compound & symmetry & case & functional & result & experiment \\
\hline
Zn$_3$MoN$_4$ & Pmn2$_1$, #31 & -1% biaxial strain in the (001) plane & HSE & computed lowest direct bandgap 3.558 eV & - \\
CdHe$_2$SnF$_6$ & Fm-3m, #225 & - & HSE & computed lowest direct bandgap 6.189 eV; Hill-averaged shear modulus G$_H$ 23.73 GPa; polycrystalline Young's modulus (Hill) 63.94 GPa; second-order elastic constant C$_{11}$ 153.0 GPa; second-order elastic constant C$_{12}$ 28.01 GPa; second-order elastic constant C$_{44}$ 10.72 GPa & - \\
LaTlS2 & R-3m & - & TPSS & computed lowest direct bandgap 2.642 eV & - \\
Sr$_2$Ta$_2$O$_7$ & Cmcm, #63 & +3.38% shear strain between [100] and [001] & RS-DDH & computed lowest direct bandgap 5.126 eV & unstrained Sr2Ta2O7 (Cmcm): band gap 4.6 eV \\
Mg2SiO4 & Imma & - & HSE & computed lowest direct bandgap 5.985 eV & Mg2SiO4 (forsterite, Pnma): band gap 8.8 eV (298 K, approximate value) \\
ZnIn$_2$Te$_4$ & P-42m, #111 & - & r²SCAN & computed lowest direct bandgap 1.147 eV & ZnIn2Te4 (phase not stated): smallest direct gap 1.87 eV (300 K, unpolarized, reflection) \\
ordered Ge$_{0.75}$Si$_{0.25}$ & P3m1, #156 & -2% biaxial strain in the (0001) plane & GW (G0W0@HSE06) & computed lowest direct bandgap 1.307 eV & - \\
BaTa$_2$As$_2$O$_{11}$ & R-3m, #166 & +2.4% biaxial strain in the (11-20) plane & GW (G0W0@HSE06) & computed lowest direct bandgap 5.183 eV & - \\
Sr2Ca2SbBiO & I4mm & - & r2SCAN+D4+SOC & computed lowest direct bandgap 0.824 eV & - \\
Ga$_2$Ge$_2$O$_7$ & C2/m, #12 & - & r²SCAN & computed lowest direct bandgap 3.433 eV & - \\
Pb$_3$ZnS$_2$Se$_2$ & R3m, #160 & - & r2SCAN+SOC & computed lowest direct bandgap 0.904 eV & - \\
ordered Hf$_{0.25}$Zr$_{0.75}$F$_2$ & R3m, #160 & - & rev-vdW-DF2 & computed lowest direct bandgap 1.763 eV & - \\